Calculated properties

Cu3ICl2 (I-4m2) by r2SCAN+rVV10 -> shear modulus 11 GPa, Young's modulus 31 GPa
Ce2Ir5B2 (R-3m) by the Hubbard-I limit (on PBEsol, with multiplets scaled to measurement) -> f ion's valence in the Hubbard-I limit 3, energy to bring an electron from the filled bands into the f shell, in the Hubbard-I limit 3.8 eV
zinc metaborate (R-3), start: r²SCAN by G0W0@r2SCAN -> least direct gap by G0W0 from r2SCAN 8.33 eV, excess of the least direct gap over the band gap by G0W0 from r2SCAN 0.21 eV
ThIrCl (P4/nmm) by r2SCAN+rVV10 -> density 11.05 g/cm³, cohesive energy 6.58 eV/atom, states at Fermi level 0.469 per eV per atom
MnFeSiO4 (Imma) by r2SCAN+U -> volume 10.2 Å³ per atom
MgHgI2 (P-3m1) by r2SCAN+rVV10 -> density 5.62 g/cm³, energy above competing phases 87 meV/atom, cohesive energy 2.20 eV/atom
AgGaP2S6 (P-31c) by r2SCAN+rVV10 -> formation energy -0.40 eV per atom
Fe2Ga5 (I4/mmm) by r2SCAN meta-GGA -> density 6.94 g/cm³, energy above competing phases 202 meV/atom, cohesive energy 3.26 eV/atom, states at Fermi level 0.41 per eV per atom
Ti6CuGe2 (P-62m) by r2SCAN meta-GGA -> net magnetic moment 0.00 μB per atom
WNi3 (Pmmn) by r2SCAN meta-GGA -> volume 11.6 Å³ per atom
Mg3NiO4 (P2/c) by r2SCAN+U -> volume 9.2 Å³ per atom
FeCr2TiO6 (R3) by r2SCAN meta-GGA -> bulk modulus 221 GPa
NaAgCuF6 (C2/c) by r2SCAN meta-GGA -> formation energy -1.86 eV per atom
Rb2PtBr5 (P4/mmm) by HSEsol -> density 4.57 g/cm³
NaRhO2 (Fd-3m), gap: G0W0, wavelength: 589, thickness: 500 by r2SCAN meta-GGA -> calculated Kane energy of the transition across the least direct gap 0.00 eV
CsYZnTe3 (Cmcm) by r2SCAN+rVV10 -> net magnetic moment 0.00 μB per atom
Cs2ZnClF3 (Pnma) by r2SCAN meta-GGA -> volume 24.7 Å³ per atom
Li6Ni13Si6O32 (P-1) by r2SCAN+U (remark: the magnetic order is undecided) -> largest atomic moment 1.70 μB, magnetisation 0.41 T
Na3ScF6 (P21/c) by r2SCAN meta-GGA -> net magnetic moment 0.00 μB per atom
calcium chromate (I41/amd) by r2SCANh -> formation energy -2.42 eV per atom [lab value: formation enthalpy -337.1 kcal/mol]
Ag3Cl2 (F-43m) by HSE06 hybrid DFT -> calculated band gap 2.81 eV
K2EuIO6 (Fm-3m) by r2SCAN meta-GGA -> formation energy -1.70 eV per atom
ZrCu2Zn3P4 (P2/m) by r2SCAN meta-GGA -> net magnetic moment 0.00 μB per atom
K2MnAsF (P4/nmm) by r2SCAN meta-GGA -> largest atomic moment 4.00 μB, magnetisation 0.00 T, lead of parallel spins over the best other order -436 meV per magnetic atom